We ran HSE06 on rhombohedral Al1 Ga2 N5 Y2 in #160 and found that its calculated E_g (direct) is 2.651 eV.

We ran r2SCAN on Li3AgBr4 in I-42m and found that its static ε_r is 5.0.

We ran LDA on hexagonal Ag1 Cs1 S1 in #194 (remark: without LO-TO splitting) and found that its highest optical phonon frequency at Γ is 224 1/cm.

When hexagonal Ag6 Al1 Ba2 Ga3 in #187 is calculated with PET-OMat-S (machine-learned potential), the C44 is 22.83 GPa, the VRH Poisson's ratio is 0.334, the longitudinal wave velocity of the polycrystalline aggregate is 3.321 km s⁻¹, the polycrystalline shear wave velocity is 1.657 km s⁻¹ and the θ_D from elastic constants is 196.1 K.

When tetragonal B2 Ge1 Mg1 N4 in #121 (+1.2% uniaxial deformation along [100]) is calculated with PBEsol, the frequency of the lowest Γ-point optical mode (negative values denote imaginary frequencies) is 310.9 1/cm, the relative permittivity ε_r (electronic contribution, averaged over directions) is 5.416 and the polarization-averaged long-wavelength refractive index is 2.327.

When hexagonal In1 K1 Si1 in #187 is calculated with PBEsol+D3(BJ), the calculated energy gap is 0.00 eV.

We ran HSE06 on Cd3PClI2 in Pm and found that its cell volume per atom is 34.8 Å^3/atom.

We ran PBEsol on tetragonal Ag2 Li1 Pd1 Zr8 in #139 (+4.5% shear, axes [100] and [001]) and found that its frequency of the lowest Γ-point optical mode (negative values denote imaginary frequencies) is 33.63 1/cm.

We ran PBEsol on tetragonal Al1 Ba4 Mg1 in #123 and found that its frequency of the lowest Γ-point optical mode (negative values denote imaginary frequencies) is 28.80 1/cm.

We ran vdW-DF-C09 on Ba3Mg3Sb2AsH3 in R3 and found that its frequency of the lowest Γ-point optical mode (negative values denote imaginary frequencies) is 69.86 1/cm.

We ran HSE06 on tetragonal Al1 Ga1 Se5 in #82 (at 2 gigapascals) and found that its calculated energy gap is 2.35 eV.

We ran GW (G0W0 from r2SCAN) on monoclinic B3 In1 N4 in #8 (under biaxial strain of +0.5% in the (001) plane) and found that its calculated E_g (direct) is 1.790 eV.

When monoclinic Au1 Br4 Tl1 in #12 (under biaxial strain of -2.25% in the (010) plane) is calculated with r2SCAN+rVV10, the cell volume per atom is 31.4 Å^3/atom.

We ran LDA on PbAl2Si2O8 in P-3 and found that its cell volume per atom is 13.4 Å^3/atom.

We ran PET-OMAD-S (machine-learned potential) on LuAsO4 in I41/amd and found that its cell volume per atom is 13.1 Å^3/atom. When it is measured, the volume is 12.53 Å³/atom (diffraction).

When monoclinic Au1 O2 Rb1 in #12 is calculated with r2SCAN, the cell volume per atom is 18.5 Å^3/atom. When Au1 O2 Rb1 (Cmcm) is measured, the volume is 20.89 Å³/atom (diffraction).

We ran r2SCAN on Cu2GeSeTe2 in Cmc21 and found that its enthalpy of formation is -0.14 eV atom⁻¹.

We ran PBEsol+DMFT on tetragonal Nb1 Pt2 Zn1 in #123 and found that its maximum PM-phase persistent d-shell moment is 0.272 Bohr magnetons, its largest equal-time local magnetic moment of any d shell is 1.774 Bohr magnetons and its quasiparticle mass renormalisation is 1.141.

We ran HSE06 on trigonal Al1 In1 N2 in #156 (at 2.5 gigapascals) and found that its calculated energy gap is 2.22 eV. Experimentally, Al0.5In0.5N (alloy, wurtzite, P63mc) has an optical gap of 2.56 eV (film, sputtered on sapphire, degenerate n-type 10^20-10^21 cm-3, Burstein-Moss shifted).

When monoclinic Ca2 Hf1 P3 Sb1 Zr1 in #6 is calculated with PBEsol, the bulk elastic modulus is 79 GPa.

We ran LDA on trigonal Al3 Ga1 In1 P6 Sc1 in #143 and found that its enthalpy of formation is -0.52 eV atom⁻¹.

We ran r2SCAN on tetragonal In3 Y1 in #139 and found that its (ρλ)_ab is 12.58 10⁻¹⁶ Ω m² and its ρλ product along [001] is 9.964 10⁻¹⁶ Ω m².

When monoclinic As1 N6 P1 Zn4 in #8 (under biaxial strain of -1% in the (010) plane) is calculated with PBEsol, the static ε_r is 10.9.

We ran LDA on rhombohedral Cd5 S1 Se1 Te3 in #160 (+1.6% uniaxial deformation along [0001]) and found that its strain energy is 1.412 meV/atom and its axial stress under uniaxial loading (tensile positive) is 0.940 GPa.